First-principles data

ordered Ge$_{0.25}$Si$_{0.75}$O$_2$ (space group No. 154) / HSE06 / calculated smallest direct gap: 7.03 eV
BaPd2Si (space group Pmmn) / PBEsol / volumetric mass density: 7.07 g/cc / D(E$_F$): 0.39 per eV per atom
Cu: the Cu(111) surface with 2 Si and 2 H added, structure 2f2514 / r²SCAN / E − E$_{initial}$: -1.72 eV
YTeBr (space group Pmmn) / r2SCAN+D4 / energy of exfoliation: 9.7 meV/Å²
NbAs$_2$ (niobium diarsenide) (space group No. 12) / r²SCAN / average volume per atom: 18.2 Å^3/atom; vs measured: volume 18.01 Å³/atom (295 K, diffraction)
Cr-Be compound CrBe$_3$ (space group No. 221) / PBE / formation energy per atom: -0.12 eV per atom
NaCuO$_2$ (sodium cuprate(III)) (space group No. 12) / PBEsol / volumetric mass density: 4.26 g/cc
Ge_(1−x)Si_x (x = 25%) doped with 10^20.37 cm⁻³ In and grown at 425 °C / our DFT code (r2SCAN) / decimal logarithm of the hole number density per cubic centimetre: 20.37 / acceptor transition level relative to the VBM: 0.0328 eV
barium dysprosium bismuth oxide (Ba$_2$DyBiO$_6$) (space group No. 225) / HSE06 (remark: 4f levels left out) / calculated band gap: 3.92 eV
AcRuGe (space group I41md) / r²SCAN / volumetric mass density: 9.24 g/cc / energy above the convex hull of competing phases: 126 meV per atom / atomisation energy per atom: 5.10 eV per atom / D(E$_F$): 1.02 per eV per atom
hexagonal rhodium monoboride / r²SCAN / calculated band gap: 0.00 eV
Hf$_2$N$_2$Te (space group No. 164) / r2SCAN+rVV10 / volumetric mass density: 10.51 g/cc / energy above the convex hull of competing phases: -30 meV per atom / atomisation energy per atom: 6.78 eV per atom / D(E$_F$): 0.09 per eV per atom
WS$_2$–MoS$_2$ mixed crystal with 5% MoS$_2$ and Nb impurities at a density of 10^20.46 cm⁻³ (growth conditions: 1000 °C, anion share 0.7) / VASP (PBEsol) (remark: an upper limit) / log₁₀ of the charge carried by compensating defects in e per cm³: 12
10^20.1 cm⁻³ Be-doped GaAs from growth at 900 °C and anion share 0.56 / HSE (33% exact exchange) defect energies in mass action / decimal logarithm of the hole number density per cubic centimetre: 20.09 / log10 concentration at the solubility limit (at./cm³): 20.22 / solute supersaturation Δμ: -0.0529 eV
strontium zinc phosphide (SrZn$_2$P$_2$) (space group No. 164) / HSE06 / calculated smallest direct gap: 1.79 eV; vs measured: smallest direct gap 1.89 eV (powder, diffuse reflectance)
cesium indium bromide (CsIn$_3$Br$_4$) (space group No. 59) / TASK / calculated band gap: 2.90 eV